Calculated properties

formula; symmetry; functional; remark; result; measured
YAg₂Hg₄; No. 139; the learned potential PET-MAD, at its own relaxed structure and not DFT's; -; "MLIP-relaxed volume 21.52 Å3/atom; MLIP formation energy -0.165 eV atom⁻¹; energy above competing phases from a machine-learned potential 75 meV/atom"; -
LaCd₂SbO₆; No. 4; r²SCAN; -; "largest principal effective mass of holes 24.22 m_e; energy separation between the highest and second-highest valence bands at the VBM k-point 0.13 eV; minimum energy separation to the next conduction band for states near the CBM 2.65 eV; minimum energy spacing between the highest and second-highest valence bands near the band edge 0.00 eV; splitting between the spin-up and spin-down conduction band minima 0.00 eV; energy separation between the VBM and the opposite-spin valence band edge 0.00 eV"; -
CuGa₄As₃S₂; No. 119; HSE06; -; "calculated smallest direct band-gap energy Eg,dir 1.14 eV; crystal density 4.92 g/cm³; decomposition energy (negative if stable) 30 meV/atom"; -
TlNdS₂; No. 227; r²SCAN; 4f moments left out; magnetic moment per atom 0.00 μB/atom; -
Sc₃TaC₂; No. 166; r²SCAN; -; "total solar absorptance of a smooth, flat surface 53 %; Q_LSP (−ε′/ε″) at 633 nm 0.00; optical reflectivity at a wavelength of 633 nm 47 %; daylight transmittance at a film thickness of 10 nm 38 %; reflectance contrast between polarisations at 633 nm 4 points; ratio of the two largest principal plasma energies (smaller/larger) 1"; -
SrLaTl2As3; P21/m; r2SCAN+rVV10; -; mean atomic volume 29.6 Å3/atom; -
NaBeP; C2/m; HSE06; without LO-TO splitting; highest phonon wavenumber at q = 0 (without LO–TO splitting) 749 cm^-1; -
Cs2O; P-3m1; DD-r2SCANH with spin-orbit coupling; -; calculated energy gap 3.02 eV; Cs2O (R-3m): band gap = 2.0 eV (approximate)
ErNb4C5; I4/m; r²SCAN; 4f moments left out; magnetic moment per atom 0.00 μB/atom; -
NaGeBrF₂; No. 11; r2SCAN+rVV10; -; "crystal density 3.51 g/cm³; decomposition energy (negative if stable) 78 meV/atom; atomisation energy per atom 3.74 eV atom⁻¹"; -
LiBa2Au; P63/mmc; r²SCAN; -; "crystal density 4.95 g/cm³; atomisation energy per atom 2.69 eV atom⁻¹"; -
Li₂ZrTeO₆; No. 146; r²SCAN; -; "max. k_t² 0.6 %; piezoelectric charge coefficient d33 along the direction of its maximum 2.1 pC/N; maximum longitudinal piezoelectric stress coefficient 0.47 C/m²; max. clamped-film piezoelectric constant e31,f 0.86 C/m²; maximum longitudinal piezoelectric voltage coefficient 13.5 mV m/N; (e31,f²/ε)_max 3.6 GPa"; -
Zr₆RuPbSe; No. 174; r2SCAN with the coupling to phonons; -; r2SCAN Sommerfeld coefficient 26.64 mJ/(mol K²); -
Yb2InPb2; P4/mbm; r²SCAN; -; mean atomic volume 29.1 Å3/atom; -
Yb3Rh3Ga8; Immm; PBEsol, at 300 K with vibrations; -; vibrationally corrected PBEsol equilibrium volume at room temperature 17.67 Å3/atom; -
Ag₂MgGeSe₄; No. 121; r²SCAN; -; magnetic moment per atom 0.00 μB/atom; -
alpha-ZrI₂; No. 11; r2SCAN+rVV10; -; mean atomic volume 32.2 Å3/atom; volume = 31.61 Å³/atom (diffraction)
Ti₂Sn; No. 194; r²SCAN; -; "crystal density 6.53 g/cm³; decomposition energy (negative if stable) 16 meV/atom; atomisation energy per atom 4.55 eV atom⁻¹; total density of states (TDOS) at EF 0.26 per eV per atom"; -
LiSbS₂; No. 15; HSE06; -; calculated energy gap 0.00 eV; -
CsHS; No. 129; HSE06; -; calculated energy gap 4.02 eV; -
Ca(SCN)₂; No. 12; r2SCAN+rVV10; -; mean atomic volume 17.7 Å3/atom; Ca(SCN)2 (C2/c): volume = 17.37 Å³/atom (diffraction)
chalcopyrite InAlAs2; I-42d; HSE06; -; magnetic moment per atom 0.00 μB/atom; -
HgSc₂O₄; No. 227; DD-r2SCANH with spin-orbit coupling; -; calculated energy gap 3.53 eV; -
Ti₃N; No. 162; r²SCAN; -; formation energy from the elements -1.04 eV atom⁻¹; -
SrCd₃; No. 63; r²SCAN; -; "total solar absorptance of a smooth, flat surface 34 %; Q_LSP (−ε′/ε″) at 532 nm 0.47; optical reflectivity at a wavelength of 532 nm 61 %; daylight transmittance at a film thickness of 10 nm 25 %; reflectance contrast between polarisations at 532 nm 16 points"; -
Y2NI2; P-3m1; r2SCAN+rVV10; -; mean atomic volume 25.5 Å3/atom; -
BaP₂O₆; No. 1; r²SCAN; -; ε∞ (r2SCAN) 2.52; -
Ca₂SnS₄; No. 65; r2SCAN+rVV10; -; mean atomic volume 24.9 Å3/atom; -
Ca₂HfTiO₆; No. 146; r²SCAN; -; magnetic moment per atom 0.00 μB/atom; -
KNb(BO₃)₂; No. 148; r²SCAN; -; mean atomic volume 12.5 Å3/atom; -
Y₃Al₂Si₄; No. 187; isotropic Eliashberg theory in r2SCAN; -; superconducting transition temperature from isotropic Eliashberg theory 3.6 K; -
NaMnSb; No. 129; r2SCAN+rVV10; -; "largest principal effective mass of holes 4.72 m_e; energy separation between the highest and second-highest valence bands at the VBM k-point 0.00 eV; minimum energy separation to the next conduction band for states near the CBM 0.00 eV; minimum energy spacing between the highest and second-highest valence bands near the band edge 0.00 eV"; -